[HSE06 hybrid DFT] CeY3Ag2 (P4/mmm): calculated energy band gap = 0.00 eV
[r2SCAN meta-GGA] YGaN2 (I-42d): hole eff. mass (directional harmonic avg.) = 1.092 mₑ
[SCAN] TiTaAl2 (Cmmm): heat of formation = -0.37 eV atom⁻¹
[r2SCAN meta-GGA] antifluorite lithium oxide, +1.6% biaxial strain in the (110) plane: volume = 8.2 Å^3/atom; vs experiment: unstrained Li2O (Fm-3m): volume = 8.18 Å³/atom (diffraction)
[DFT (PBEsol)] Zn3PCl3 (Pm): hole eff. mass (directional harmonic avg.) = 0.387 mₑ, Hill-averaged shear modulus GH = 13.82 GPa, Young's modulus (Voigt–Reuss–Hill average) = 35.81 GPa, Poisson's ratio (Hill) = 0.295, longitudinal sound speed in the polycrystalline material = 3.781 km/s
[r2SCAN meta-GGA] ramsdellite-type titanium dioxide, -1.2% biaxial strain in the (100) plane: total (electronic + ionic) dielectric constant = 47.0; vs experiment: unstrained TiO2 (tetragonal): static permittivity = 100 (at 1 MHz)
[HSE06 hybrid DFT] indium sulfide (C2/m) (remark: without LO-TO splitting): highest-frequency Γ mode without LO–TO splitting = 314 cm⁻¹; vs experiment: In2S3 (beta, I41/amd): highest zone-centre phonon = 368 cm⁻¹ (300 K, Raman)
[HSE12s] WPt (P-1): calculated energy band gap = 0.00 eV